Computed values

With SevenNet-0 (machine-learned potential), we obtain for tetragonal CuO (cupric oxide) (space group P42/mmc, no. 131) a volume per atom of 11 Å³ per atom. Experimentally, CuO (C2/c) has a volume of 9.85 Å³/atom (diffraction).
With HSE06@PBE, we obtain for CdZnS2 (space group P3m1) (+2% uniaxial strain along [0001], other dimensions held) a computed band gap of 2.3 eV.
Calculations on trigonal Bi2SbTe3 (space group P-3m1, no. 164) with PET-OMat-S (machine-learned potential) (remark: doubtful: it relaxed to a cell whose proportions differ from the given one's by over 8%) yield a ΔE_f of 0.0 eV atom⁻¹.
With DFT (PBEsol), we obtain for NaCl-type tin selenide (+0.75% [001] uniaxial strain) a strain energy of 0.538 meV atom⁻¹ and a σ_uniaxial (tensile > 0) of 1.047 GPa.
With DFT (PBE), we obtain for rhombohedral GaInN2 (space group R3m, no. 160) a volume per atom of 14 Å³ per atom.
Calculations on rhombohedral Ta2LiKO6 (space group R3, no. 146) (at p = 1.5 GPa) with SCAN yield a computed direct band gap of 3.128 eV.
With DFT-LDA, we obtain for Ga2SiTe (space group P3m1) (+2% biaxial strain in the (0001) plane) a volume per atom of 26 Å³ per atom.
With PBEsol0, we obtain for cubic GaAl3Sb4 (space group P-43m, no. 215) (lattice parameters set to Al3GaBi4 values) a computed band gap of 1.6 eV.
With DFT (PBE), we obtain for rhombohedral Zr3Hf2C5 (space group R-3m, no. 166) (under biaxial strain of +1% in the (10-10) plane, other dimensions fixed) an avg. NN distance r_NN of 2.347 Å, a shortest Hf–X distance (X in the first shell) of 2.336 Å and a longest Hf–X distance (X = first-shell neighbor) of 2.353 Å.
With PET-OMat-S (machine-learned potential), we obtain for In7GaNSb7 (space group Cm) a volume per atom of 32 Å³ per atom.
With DFT (PBE), we obtain for a two-dimensional crystal of GaTe (gallium telluride) (lattice parameters set to GaSe values) an E_vac − E_VBM of 4.5 eV.
Calculations on ZrHfMo4N6 (space group P-3m1) with SevenNet-0 (machine-learned potential) yield a Hill shear modulus of 109.7 GPa, a modulus of elasticity (Hill average) of 299.3 GPa, a c11 of 456.7 GPa, a c12 of 261.0 GPa, a c13 of 301.0 GPa and a c33 of 794.6 GPa.
Calculations on trigonal YGa3In2N6 (space group P3m1, no. 156) with RPBE yield a computed direct band gap of 0.759 eV.
With GFN1-xTB (tight binding), we obtain for wurtzite SiGe a volume per atom of 23 Å³ per atom.
Calculations on hcp magnesium (space group P63/mmc, no. 194) with DFT (PBE) (remark: doubtful) yield an avg. Fermi velocity v_F of 9.250 10⁵ m/s.
With rev-vdW-DF2, we obtain for hexagonal B2NSb (space group P-6m2, no. 187) a ΔE_f of 1.6 eV atom⁻¹.